r2SCAN+rVV10 run on Mg2Cd3S5 (Cmc21) finished: net magnetic moment μ = 0.00 μB per atom
DFT (r2SCAN) run on CaZr5C3 (P-1) (remark: the magnetic order is undecided) finished: net magnetic moment μ = 0.02 μB per atom
DFT (r2SCAN) run on ErFe3N4 (Pnma) (remark: 4f moments left out) finished: net magnetic moment μ = 0.00 μB per atom
hybrid DFT (HSE06) run on SrHgNb2O7 (Imma) finished: net magnetic moment μ = 0.00 μB per atom
DFT (r2SCAN) run on CsNi4As7 (R-3) finished: net magnetic moment μ = 0.00 μB per atom
DFT (r2SCAN) run on TiRu3B2 (P-62m) (remark: the magnetic order is undecided) finished: net magnetic moment μ = 0.04 μB per atom
r2SCAN+U run on BiMnO3 (R3) finished: net magnetic moment μ = 0.80 μB per atom [measured: BiMnO3 (monoclinic distorted perovskite, C2/c): saturation moment per atom 0.784 μB (magnetization)]
DFT (r2SCAN) run on MnZrO4 (I4_1md) finished: net magnetic moment μ = 0.00 μB per atom